{"formula": "YZnPO", "sg": "R-3m, rhombohedral", "xc": "HSE06", "remark": "without LO-TO splitting", "highest zone-center phonon frequency [cm⁻¹]": 477}
{"formula": "CaAg2GeS4", "sg": "I222, orthorhombic", "case": "+1.5% uniaxial deformation along [100]", "xc": "HSE06", "remark": "without LO-TO splitting", "highest zone-center phonon frequency [cm⁻¹]": 393}
{"formula": "cesium mercury selenide Cs2HgSe", "sg": "Fm-3m, cubic", "xc": "vdW-DF2", "remark": "without LO-TO splitting", "highest zone-center phonon frequency [cm⁻¹]": 74}
{"formula": "magnesium calcium oxide MgCa3O4", "sg": "P-43m, cubic", "xc": "HSE06", "remark": "without LO-TO splitting", "highest zone-center phonon frequency [cm⁻¹]": 479}
{"formula": "rock-salt SrO", "sg": "Fm-3m, cubic", "case": "+1.2% shear deformation between [001] and [110]", "observed": "unstrained SrO (Fm-3m): highest zone-centre phonon = 224 cm⁻¹", "xc": "PET-OMAD-S (machine-learned potential)", "remark": "without LO-TO splitting", "highest zone-center phonon frequency [cm⁻¹]": 198}
{"formula": "GaAlB3N5", "sg": "R3m", "xc": "PET-OMAD-S (machine-learned potential)", "remark": "without LO-TO splitting", "highest zone-center phonon frequency [cm⁻¹]": 1200}
{"formula": "InCoF6", "sg": "R-3", "xc": "PBEsol", "remark": "without LO-TO splitting", "highest zone-center phonon frequency [cm⁻¹]": 581}
{"formula": "Cs3PS4", "sg": "I-43m, cubic", "xc": "PET-MAD-S 1.6+D3(BJ) (machine-learned potential)", "remark": "without LO-TO splitting", "highest zone-center phonon frequency [cm⁻¹]": 501}
{"formula": "MgCr2SnO6", "sg": "R3", "case": "on the lattice of MnCr2SnO6", "xc": "r²SCAN", "remark": "without LO-TO splitting", "highest zone-center phonon frequency [cm⁻¹]": 633}
{"formula": "rhombohedral LaAlO3", "case": "(0001) in-plane biaxial strain of -3%", "xc": "r²SCAN+D3(BJ)-ATM", "remark": "without LO-TO splitting", "highest zone-center phonon frequency [cm⁻¹]": 838}
{"formula": "cubic antiperovskite Sr3SnO", "case": "(001) in-plane biaxial strain of -1.2%", "xc": "N12", "remark": "without LO-TO splitting", "highest zone-center phonon frequency [cm⁻¹]": 275}
{"formula": "cadmium beryllium telluride Cd4BeTe5", "sg": "R3m, rhombohedral", "xc": "MACE-MPA-0+D3(BJ) (machine-learned potential)", "remark": "without LO-TO splitting", "highest zone-center phonon frequency [cm⁻¹]": 469}
{"formula": "yttrium titanium indium carbide YTi2InC", "sg": "P4/mmm, tetragonal", "xc": "PBEsol", "remark": "without LO-TO splitting", "highest zone-center phonon frequency [cm⁻¹]": 604}
{"formula": "indium gallium aluminum antimonide InGa2AlSb4", "sg": "Amm2, orthorhombic", "case": "(100) in-plane biaxial strain of -1%", "xc": "r²SCAN", "remark": "without LO-TO splitting", "highest zone-center phonon frequency [cm⁻¹]": 318}
{"formula": "sodium bismuth hafnium oxide NaBiHf2O6", "sg": "Imm2, orthorhombic", "case": "-2% uniaxial deformation along [001]", "xc": "MACE-MPA-0 (machine-learned potential)", "remark": "without LO-TO splitting", "highest zone-center phonon frequency [cm⁻¹]": 762}
{"formula": "Ti2PdTe3Se3", "sg": "R3, rhombohedral", "case": "in the PdPt2Te3Se3 lattice", "xc": "r²SCAN+rVV10", "remark": "without LO-TO splitting", "highest zone-center phonon frequency [cm⁻¹]": 251}
{"formula": "CdZnO2", "sg": "R3m", "xc": "r²SCAN", "remark": "without LO-TO splitting", "highest zone-center phonon frequency [cm⁻¹]": 577}
{"formula": "magnesium nickel arsenide Mg2Ni3As", "sg": "R-3m, rhombohedral", "xc": "PBEsol", "remark": "without LO-TO splitting", "highest zone-center phonon frequency [cm⁻¹]": 356}
{"formula": "HfV5C3N3", "sg": "P3m1", "xc": "MACE-MPA-0 (machine-learned potential)", "remark": "without LO-TO splitting", "highest zone-center phonon frequency [cm⁻¹]": 626}
{"formula": "hcp Ru", "sg": "P63/mmc, hexagonal", "case": "-1% uniaxial deformation along [1-100]", "xc": "HSE06", "remark": "without LO-TO splitting", "highest zone-center phonon frequency [cm⁻¹]": 262}
{"formula": "Mn-Rh-Pt-Zn compound MnRhPtZn", "sg": "F-43m, cubic", "xc": "PBEsol", "remark": "without LO-TO splitting", "highest zone-center phonon frequency [cm⁻¹]": 231}
{"formula": "KMg4P3", "sg": "R-3m", "xc": "r²SCAN+D3(BJ)", "remark": "without LO-TO splitting", "highest zone-center phonon frequency [cm⁻¹]": 415}
{"formula": "La-Sc-Ag compound La2ScAg", "sg": "P4mm, tetragonal", "xc": "PBEsol", "remark": "without LO-TO splitting", "highest zone-center phonon frequency [cm⁻¹]": 158}
{"formula": "pyrochlore Sc2Si2O7", "sg": "Fd-3m", "case": "at 4 GPa", "xc": "PET-OMAD-S+D3(BJ) (machine-learned potential)", "remark": "without LO-TO splitting", "highest zone-center phonon frequency [cm⁻¹]": 885}
{"formula": "Ca-Sc-Cu-Sn compound CaScCu2Sn2", "sg": "P-3m1, trigonal", "xc": "PBEsol", "remark": "without LO-TO splitting", "highest zone-center phonon frequency [cm⁻¹]": 229}
{"formula": "Ag2InGaSeTe3", "sg": "P1, triclinic", "case": "at a pressure of 6 GPa", "xc": "HSE06", "remark": "without LO-TO splitting", "highest zone-center phonon frequency [cm⁻¹]": 262}
{"formula": "BaPbBO3Br", "sg": "P3, trigonal", "case": "(0001) in-plane biaxial strain of +1.2%", "xc": "PBEsol", "remark": "without LO-TO splitting", "highest zone-center phonon frequency [cm⁻¹]": 1194}
{"formula": "KLi2As", "sg": "R3m", "xc": "BLYP", "remark": "without LO-TO splitting", "highest zone-center phonon frequency [cm⁻¹]": 426}
{"formula": "Ta-V compound Ta2V5", "sg": "I4/mmm, tetragonal", "xc": "PBEsol", "remark": "without LO-TO splitting", "highest zone-center phonon frequency [cm⁻¹]": 270}
{"formula": "Rh-Ni compound Rh5Ni", "sg": "P4/mmm, tetragonal", "case": "+2% axial strain along [001] at fixed cross-section", "xc": "PBEsol", "remark": "without LO-TO splitting", "highest zone-center phonon frequency [cm⁻¹]": 239}
{"formula": "indium gallium phosphide In2Ga5P7", "sg": "R3m, rhombohedral", "xc": "PBEsol", "remark": "without LO-TO splitting", "highest zone-center phonon frequency [cm⁻¹]": 381}
{"formula": "InGa3AlAs2Sb3", "sg": "Cm, monoclinic", "case": "at a pressure of 4.5 GPa", "xc": "PBEsol", "remark": "without LO-TO splitting", "highest zone-center phonon frequency [cm⁻¹]": 352}